When Hf2Pd in I4/mcm is calculated with GGA-PBE, the volume is 19.9 Å³/atom. Experiment gives Hf2Pd (I4/mmm) a volume of 19.48 Å³/atom (diffraction).
When La3Ti2N6 in I4/mmm is calculated with r²SCAN, the theoretical density is 6.19 g/cc, the atomisation energy per atom is 6.17 eV/atom and the Fermi-level density of states is 0.24 per eV per atom.
We ran r²SCAN+rVV10 on PbBi2F8 in C2/m and found that its E_f is -2.62 eV/atom.
When Na2FeCrS4 in P2/m is calculated with r²SCAN, the magnetic moment is 0.00 μ_B/atom.
We ran r²SCAN on LiPd2F5 in Cc and found that its volume is 12.6 Å³/atom.
When marshite (CuI) is calculated with DD-r²SCANH with spin-orbit coupling, the calculated E_gap is 2.91 eV. When it is measured, the band gap is 2.95 eV (sphalerite, 298 K, direct).
We ran r²SCANh on CsFeO2 in Ima2 and found that its magnetic moment is 0.00 μ_B/atom.
When TiTaV2C4 in I4/mmm is calculated with r²SCAN, the modulus of elasticity in shear is 221 GPa and the tensile modulus is 534 GPa.
We ran r²SCAN+rVV10 on K2As in R-3m and found that its theoretical density is 2.58 g/cc, its ΔE vs. competing phases is 21 meV/atom and its atomisation energy per atom is 2.13 eV/atom.
When Cs2MnCrS4 in Imm2 is calculated with r²SCAN, the theoretical density is 3.37 g/cc, the ΔE vs. competing phases is 21 meV/atom and the atomisation energy per atom is 3.70 eV/atom.
We ran G0W0 with the Wannier-Mott model (from r²SCAN) on cubic perovskite CsSnCl3 and found that its lowest zero-momentum exciton energy EX (G0W0/BSE) is 1.84 eV.
We ran PBE0 on KCOF3 in Pnma and found that its volume is 14.7 Å³/atom.
When TaNiAl in Cmcm (no spin) is calculated with r²SCAN+rVV10, the volume is 13.7 Å³/atom.
When Cu2ZnB2S5 in P1 is calculated with HSE, the calculated E_gap is 2.80 eV.
When Bi2O2S in P-3m1 is calculated with r²SCAN+rVV10, the E_f is -1.06 eV/atom.
We ran r²SCAN+U on Co3Mn3W2O12 in P1 and found that its volume is 11.1 Å³/atom.
We ran HSE on Ca3As2 in R-3c and found that its calculated direct band gap is 1.89 eV.
We ran PBEsol+DMFT at 600 K, paramagnetic on SrCrO2 in P4/mmm (double counting: following, kelvin: 600) and found that its DMFT-calculated electronic gap of the paramagnet is 1.9 eV, its maximum single-axis long-lived local moment of the paramagnetic phase from DMFT is 3.8 μ_B and its maximum instantaneous local moment along a single axis (DMFT) is 3.88 μ_B.
When KRu2Si2 in I4/mmm is calculated with GGA-PBE, the theoretical density is 4.65 g/cc, the ΔE vs. competing phases is 268 meV/atom, the atomisation energy per atom is 4.94 eV/atom and the Fermi-level density of states is 0.60 per eV per atom.
We ran GGA-PBE on DyBi2O4Br in P4/mmm and found that its volume is 17.9 Å³/atom. In the lab, it shows a volume of 17.17 Å³/atom (diffraction).
When InGa3O3N2 in P63mc is calculated with r²SCAN, the magnetic moment is 0.00 μ_B/atom.
When the LaCuS2(11-1) surface in P21/c (against: water) is calculated with HSE06, with the vacuum from r²SCAN, the ionisation potential at the HSE06 level is 5.48 eV and the E_vac − EC (HSE06) is 3.24 eV.
When Hf3BN in Cmcm is calculated with r²SCAN, the magnetic moment is 0.00 μ_B/atom.
When ScBe2CN in C2/m is calculated with r²SCAN, the magnetic moment is 0.00 μ_B/atom.
We ran r²SCAN on KMn2Zn2As3 in Pmma and found that its largest atomic magnetic moment is 3.94 μ_B, its Js is 0.00 T and its magnetic energy difference ΔE = E_other − EFM (lowest-energy other order) is -329 meV per magnetic atom.
We ran r²SCAN on EuB6 in Pm-3m and found that its theoretical density is 5.03 g/cc, its ΔE vs. competing phases is -176 meV/atom, its atomisation energy per atom is 6.17 eV/atom and its Fermi-level density of states is 0.26 per eV per atom. In experiments on EuB6 (Pm-3m), the density is 4.88 g/cm³ (nominal MB6, borothermal reduction, pycnometry).
We ran r²SCAN on LiMnS2 in I41/amd and found that its E_f is -1.15 eV/atom.
When Zr3Os3SiB2 in P-62m is calculated with r²SCAN, the E_f is -0.71 eV/atom.
When Fe2O3 in Imm2 is calculated with GGA-PBE, the E_f is -1.27 eV/atom. Experimentally, Fe2O3 (α, R-3c) has a formation enthalpy of -824.2 kJ/mol (298 K).
When N2H2S3Cl4 in C2 is calculated with r²SCAN+D4, the volume is 22.2 Å³/atom.
We ran r²SCAN+rVV10 on CsPd4Sb2 in Cmmm and found that its calculated E_gap is 0.00 eV.
We ran r²SCAN+U on MnBO3 in P21/c and found that its calculated E_gap is 0.55 eV.